Calculated properties

cubic GdAs (Fm-3m, cubic)
functional: r2SCAN0
calculated smallest valence-to-conduction band separation at the same k-point: 1.40 eV

hcp Re (P63/mmc)
functional: r2SCAN meta-GGA
energy of cohesion: 7.54 eV/atom
measured: cohesive energy 189 kcal/mol (298 K)

LiSn2As2 (R-3m)
functional: PBE+D3
atomic volume: 23 Å3/atom

scheelite-type BaMoO4 (I41/a, tetragonal)
functional: DFT (PBE)
E_f: -2.6 eV/atom
measured: formation enthalpy -373.8 kcal/mol (298 K)

nine-layer rhombohedral BaRuO3
functional: DFT (PBE)
atomic volume: 14 Å3/atom
measured: volume 13.78 Å³/atom (diffraction)

β-MnB
functional: B3LYP
spin magnetic moment of Mn: 2.52 μ_B

tetragonal Cs5P5Se12 (P-4, tetragonal)
functional: vdW-DF3-opt2
E_f: -0.6 eV/atom

monoclinic CsBi4Te6 (C2/m, monoclinic)
functional: HSE06 hybrid DFT
atomic volume: 38 Å3/atom
measured: volume 36.49 Å³/atom (293 K, diffraction)

orthorhombic Ba2YCu3O7 (Pmmm, orthorhombic)
functional: r2SCAN+D3
speed of sound for longitudinal waves: 5.86 km s⁻¹
transverse sound velocity vt: 3.23 km s⁻¹
θD: 451 K
measured: longitudinal speed of sound 4.2 km/s (ceramic, 300 K), transverse speed of sound 2.6 km/s (ceramic, 300 K), Debye temperature 410 K (calorimetric, C/T vs T^2 fit, T^2 = 25-81 K^2, Schottky part omitted, low-temperature specific heat)

tetragonal Fe2As (P4/nmm, tetragonal)
functional: rVV10
spin magnetic moment of Fe: 2.43 μ_B
measured: ordered moment 2.05 μB (Cu2Sb type, for Fe, site M(II))

monoclinic Ba2ZnV2O8 (P21/c, monoclinic)
functional: r2SCAN meta-GGA
E_f: -2.8 eV/atom

α-quartz-type GaAsO4
functional: revPBE+D3
E_f: -1.4 eV/atom
measured: formation enthalpy -240.6 kcal/mol (298 K)

tetragonal BaCuSeF (P4/nmm, tetragonal)
functional: HSEsol
atomic volume: 20 Å3/atom

UAs2 (P4/nmm)
functional: rVV10
E_f: -0.7 eV/atom
measured: formation enthalpy -251 kJ/mol, or -0.8671 eV/atom (298 K)

tetragonal VMoO5 (P4/n, tetragonal)
functional: HSE06 hybrid DFT
remark: in its own antiferromagnetic order
net magnetization: 0.0 μ_B/atom

CsCl-type TmCd
functional: rev-vdW-DF2
atomic volume: 24 Å3/atom
measured: volume 24.21 Å³/atom (diffraction)

Ag7PbP3S12 (P21/c)
functional: r2SCAN+rVV10
energy of cohesion: 3.47 eV/atom

tetragonal Sr2CdGe2OS6 (P-421m, tetragonal)
functional: vdW-DF2
lattice parameter a: 9.908 angstrom
unit-cell parameter c: 6.391 angstrom
measured: a = 9.573 Å (tetragonal)

orthoferrite YFeO3, structure optimized with r2SCAN+U
functional: G₀W₀@HSE06
calculated smallest valence-to-conduction band separation at the same k-point: 4.42 eV
measured: band gap 2.6 eV (n-type)

BaMgF4 (Cmc21)
functional: revPBE+D3
E_f: -3.7 eV/atom

rhombohedral LuCo3 (R-3m, rhombohedral)
functional: DFT-LDA
net magnetization: 0.3 μ_B/atom

beta-PbF2, geometry optimized with r2SCAN
functional: HSE06 hybrid DFT
remark: on the structure from r²SCAN
electronic dielectric constant: 3.04
measured: electronic permittivity 2.9 (fluorite, approximate value)

CsCdInTe3 (C2/c)
functional: vdW-DF-cx
atomic volume: 40 Å3/atom
measured: volume 39.58 Å³/atom (293 K, diffraction)

cubic LiCu3TiS4 (P-43m, cubic)
functional: BLYP
lattice parameter a: 5.631 angstrom
measured: a = 5.506 Å (single crystal, 293 K, single-crystal X-ray diffraction)

CsB3O5 (P212121), on the r2SCAN structure
functional: r2SCAN0
calculated bandgap: 8.3 eV
measured: optical gap 7.42 eV (absorption edge)

orthorhombic CsSCN (Pnma, orthorhombic)
functional: r2SCAN+D4
speed of sound for longitudinal waves: 2.66 km s⁻¹
transverse sound velocity vt: 1.33 km s⁻¹
θD: 146 K
measured: Debye temperature 132 K (from elastic constants, from room-temperature ultrasonic elastic constants)

epsilon-FeSi (P213, cubic)
functional: r2SCAN+D3
electronic dielectric constant: 31.8
measured: electronic permittivity 200 (cubic B20, single crystal, FTIR reflectivity)

β-LiGaO2
functional: PBE+D3
electronic dielectric constant: 3.34
measured: electronic permittivity 3.05 (along a)

monoclinic KEuSiS4 (P21, monoclinic)
functional: PBE+D3
spin magnetic moment of Eu: 6.36 μ_B

rhombohedral YbFe2O4 (R-3m, rhombohedral)
functional: vdW-DF2
E_f: -2.2 eV/atom

spinel HgCr2Se4
functional: BEEF-vdW
net magnetization: 0.9 μ_B/atom
measured: saturation moment per atom 0.8 μB (spinel)

GaF3 (R-3c)
functional: RPBE
E_f: -2.5 eV/atom
measured: formation enthalpy -1163 kJ/mol, or -3.0134 eV/atom (hexagonal)